Mn2CoSi3 in Cmmm, +4.5% uniaxial deformation along [100] by CHGNet 0.3.0 (machine-learned potential) → energy relative to the unstrained cell 5.169 meV/atom, uniaxial stress, positive in tension 2.770 GPa
CoAg in R-3m, +1.6% biaxial strain in the (0001) plane, other dimensions held by PBEsol (remark: doubtful) → magnetocrystalline anisotropy (positive for an easy axis) -0.095 meV/atom
Zr3Ga5 in Pmmm by r2SCAN → density of states within about 0.2 eV of the Fermi level 0.462 states/eV per atom
W5Al2CN2 in R-3m by r2SCAN → density of states within about 0.2 eV of the Fermi level 0.602 states/eV per atom
CdZn4S2Se3 in Imm2, -3% biaxial strain parallel to (100) by HSE06 → volume 22.1 Å³/atom
Nb3V in Cmcm, -3% uniaxial deformation along [001], cell otherwise fixed by LDA → density of states within about 0.2 eV of the Fermi level 1.449 states/eV per atom
K2UO4 (potassium uranate) in I4/mmm by PBEsol (remark: without LO-TO splitting) → top optical phonon 684 cm-1
Ca3SnSe4 in P4/mmm by WC → volume 25.7 Å³/atom
CrCo7 in P4/mmm by PBEsol (remark: doubtful) → density 9.328 g/cm³, mean distance to the nearest neighbour 2.442 Å, lattice constant a 4.900 Å, lattice constant c 3.444 Å, mean distance from the Co site to its 12 nearest neighbours 2.445 Å
Lu6UO12 in R-3 by PBEsol+U+D3(BJ)-ATM → calculated band gap 2.73 eV
PbGe3 in P-4m2 by mBEEF → density of states within about 0.2 eV of the Fermi level 0.079 states/eV per atom
WTiSn2Se8 in C2/m by PET-OMAD-S (machine-learned potential) → volume 24.5 Å³/atom
Co2AgCu in Cm by EAM (force field) → volume 13.1 Å³/atom
Y4Zn2Al in R-3m by HSE06 (remark: without LO-TO splitting) → top optical phonon 243 cm-1
Al3Sc2In2N7 in I4/mmm, +1.5% (001) biaxial strain, out-of-plane dimension fixed by r2SCAN → mean electron mass 0.37 m_e
Mg2Hg2ZnSe5 in Imm2, in the unit cell of Mg2Cd2ZnSe5 by B3LYP → calculated smallest direct gap 1.925 eV
Sr2HfSnO6 in C2/m, under 10 GPa by vdW-DF2 → volume 13.5 Å³/atom
VSb3S8 in R-3m by vdW-DF2 → density of states within about 0.4 eV of the Fermi level 0.433 states/eV per atom, spin polarisation near the Fermi level 5.51 %, largest spin moment on one atom 0.597 μB
Rb2SnH5F in I4mm, +1.5% uniaxial deformation along [100] by r2SCAN → median energy of the optical transitions 8.051 eV, energy relative to the unstrained cell 0.169 meV/atom, uniaxial stress, positive in tension 0.311 GPa
BaRu2AsP in I4mm by PBEsol → bulk modulus 92 GPa
FeCoPtNi in P2/m by PBEsol → shortest distance from Co to its first shell of neighbours 2.539 Å, longest distance from Co to its first shell of neighbours 2.634 Å
alpha-copper gallium oxide, +1.5% uniaxial deformation along [11-20] by HSE06 → volume 11.1 Å³/atom; vs experimental value: unstrained CuGaO2 (R-3m): volume 11.32 Å³/atom (diffraction)
SrZrO3 (strontium zirconium oxide) in R3c by PBEsol → calculated smallest direct gap 3.740 eV
IF5 in Cmc21, +2% biaxial strain in the (001) plane by DD-r²SCANH → calculated band gap 9.64 eV
Ge2H4O2SSe in Pc by optB88-vdW → mean electron mass 0.71 m_e
Ti2Fe2In in P4/mbm by r2SCAN (remark: doubtful) → density of states within about 0.2 eV of the Fermi level 0.658 states/eV per atom, spin polarisation near the Fermi level -3.89 %, largest spin moment on one atom 2.316 μB
V3Mo4 in I4/mmm, +1.5% biaxial strain parallel to (110) by PBEsol → density of states within about 0.2 eV of the Fermi level 0.622 states/eV per atom, energy relative to the unstrained cell 6.875 meV/atom, mean in-plane stress, positive in tension 4.964 GPa
SrLuAgSSe2 in Cmcm by HSE06 (remark: doubtful: it includes the strain energy of another functional's geometry) → energy of formation -1.69 eV/atom
Rb2RuF6 in P-3m1 by PBEsol → net moment 0.22 μB/atom
scheelite gadolinium niobate by PBE0 → largest spin moment on one atom 6.842 μB
Ca6CrSO7 in F-43m by CHGNet 0.3.0 (machine-learned potential) → volume 15.7 Å³/atom
C2H9N4Se4P in Cc by rVV10 → density 2.546 g/cm³, mean distance to the nearest neighbour 1.309 Å, lattice constant a 7.922 Å, lattice constant b 7.603 Å, lattice constant c 18.91 Å, β of the conventional cell 93.12 °